Simulation summary

When NaSbTe₂ (space group R3m) is calculated with DFT-PBEsol, the calculated direct gap E_g,dir is 1.028 eV. In the lab, NaSbTe2 (alloy, Fm-3m) shows a band gap of 0.47 eV.
We ran rMS-RPBEl on SrNiS₂O (space group Cmcm) and found that its average DOS within approximately ±0.2 eV of the Fermi level is 0.447 states/eV per atom.
When Ba₂PtHgN (space group P4/mmm) is calculated with DFT-r2SCAN, the D_calc is 8.574 g/cm^3, the average nearest-neighbor distance is 2.645 angstrom, the a is 5.872 angstrom, the length of lattice vector c is 3.845 angstrom and the ⟨d⟩ from the Pt site to its 2 NNs is 1.922 angstrom.
When ReNi₂Pd₂Cu₃ (space group P4mm) is calculated with r2SCAN-L, the calculated band-gap energy is 0.0 eV.
When gallium oxide (Ga₂O₃) (space group Cmcm) (at the lattice parameters of Al₂O₃) is calculated with DFT-PBEsol, the calculated direct gap E_g,dir is 2.806 eV. Experiment gives unstrained Ga2O3 (β, C2/m) a smallest direct gap of 4.9 eV (ARPES).
We ran DFT-PBEsol on Re2Co3Zn (space group P-3m1) (remark: doubtful: this method may have relaxed the cell to another structure than the given one) and found that its average DOS within approximately ±0.4 eV of the Fermi level is 0.889 states/eV per atom, its spin polarization near the Fermi level is 12.60 % and its largest local spin magnetic moment μ_spin is 1.036 μ_B.
When Ti₃Pt₁₂Cu (space group P4/mmm) is calculated with DFT (LDA) (remark: doubtful: it includes the strain energy of another functional's geometry), the formation energy per atom is -0.7 eV per atom.
We ran DFT-r2SCAN on C₄H₁₄F₂CoN₂O₆ (space group P2₁/c) and found that its Debye characteristic temperature from elastic data is 392.1 K.